Simulation summary

| crystal | symmetry | case | lab value | functional | remark | result |
|---|---|---|---|---|---|---|
| Ti2CrIr2CoGa2 | P-4m2 | Cu substituting for Cr, 1 in 4 | - | r2SCAN+rVV10 | - | substitution energy -0.4 eV |
| MgRhNiIn | F-43m, No. 216 | neutral Va_Mg center, 32-atom supercell, referenced to the pure elements | - | HSE06 | doubtful: it includes the strain energy of another functional's geometry | formation enthalpy 2.5 eV |
| beta-indium(II) selenide | P63/mmc, No. 194 | Co_Se center, Co doping level: 25% | - | r2SCAN+rVV10 | - | average bond length at the dopant site (3 nearest neighbors) 2.307 Å; change in average atomic volume -15.50 % |
| Zn3SSeTe | Imm2, No. 44 | - | - | Stillinger-Weber (force field) | - | wavenumber of the lowest-lying optical phonon at the Brillouin zone centre (negative if imaginary) 88.56 cm^-1 |
| ScNiAl | P-62m | - | - | MACE-MPA-0 (machine-learned potential) | without LO-TO splitting | top zone-centre optical mode 310 cm^-1 |
| Mn2Al | Fmmm, No. 69 | - | - | LDA | - | N(E) within ~0.4 eV of E_F 0.834 states/eV per atom |
| SrScHfPt2 | I-4m2 | (100) surface, 4.5 Å film | - | r²SCAN | - | γ_surf 1.2 J/m2 |
| Ti3C2As | P63/mmc | - | - | HSEsol | - | N(E) within ~0.4 eV of E_F 0.359 states/eV per atom |
| (100) CoNi3Cu2 surface | Pmn21, No. 31 | 3.7 Å thin film | - | GGA-PBEsol | - | ⟨d_NN⟩ 2.334 Å; geometric slab thickness excluding atomic radii 2.430 Å; smallest interatomic separation 2.167 Å |
| EuHg3 | P63/mmc, No. 194 | - | - | GGA-PBEsol | not the ground state | Debye temperature from elastic wave velocities 115.1 K |
| YSc7N8 | Fm-3m, No. 225 | neutral Y_Sc center (site 1 of 2), 32-atom supercell, referenced to the pure elements | - | r²SCAN | - | formation enthalpy 0.8 eV |
| (11-20) Sc2AsSe surface | R-3m, No. 166 | 3.8 Å thin film | - | HSE06 | - | computed band gap 0.0 eV |
| La6In2C | Fm-3m, No. 225 | neutral In_La center, 36-atom simulation cell | - | r²SCAN | - | N(E) within ~0.4 eV of E_F 0.905 states/eV per atom |
| (001) zinc diarsenide surface | P43212, No. 96 | 9.7 Å thin film | - | HSE06 | - | ⟨d_NN⟩ 2.419 Å; geometric slab thickness excluding atomic radii 7.960 Å; smallest interatomic separation 2.399 Å |
| InAlTe3 | P21/c, No. 14 | - | - | r²SCAN | - | electron effective mass m* 0.55 m₀ |
| Hf3TiSe6Te2 | P2/m, No. 10 | neutral Ti_Te center, 24-atom supercell, referenced to the pure elements | - | rVV10 | - | formation enthalpy 2.6 eV |
| TiNbCN | P-6m2 | - | TiNbCN (alloy, Fm-3m): Poisson's ratio = 0.22 (sound velocity) | PET-MAD-S 1.6 (machine-learned potential) | - | C44 129.4 GPa; ν (Hill average) 0.291 |
| Ru2Pt2CuAgAl12 | I4mm, No. 107 | - | - | GGA-PBEsol | - | heat of formation -0.3 eV/atom |
| Ba2YHfO6 | Fm-3m | Mo substituting for Hf, 1 in 4 | - | LDA | - | N(E) within ~0.4 eV of E_F 0.619 states/eV per atom; total spin magnetic moment of the cell 0.004 μ_B; maximum local spin moment 0.000 μ_B |
| SrBeSbH | P3m1, No. 156 | Sn_Sb center, 1/9 substitution | - | r²SCAN | - | substitution energy 1.7 eV |
| (100) SrV3O8 surface | C2/m, No. 12 | 12.9 Å thin film | - | r²SCAN | - | γ_surf 1.1 J/m2 |
| delta-tungsten mononitride | P-6m2, No. 187 | Ti_W center, 1/18 substitution | - | PBEsol+DMFT | - | largest screened d-shell local moment in the paramagnetic phase 0.085 μ_B; max. instantaneous d moment 1.438 μ_B |
| Zr5TiSi4 | P4/m, No. 83 | - | - | r²SCAN | - | heat of formation -0.9 eV/atom |
| ZrRuIn | - | film with its surfaces parallel to the (010) planes, film thickness ca. 12 Å, Miller indices {001} referred to the underlying tetragonal lattice | - | HSE06 | - | N(E) within ~0.2 eV of E_F 0.653 states/eV per atom |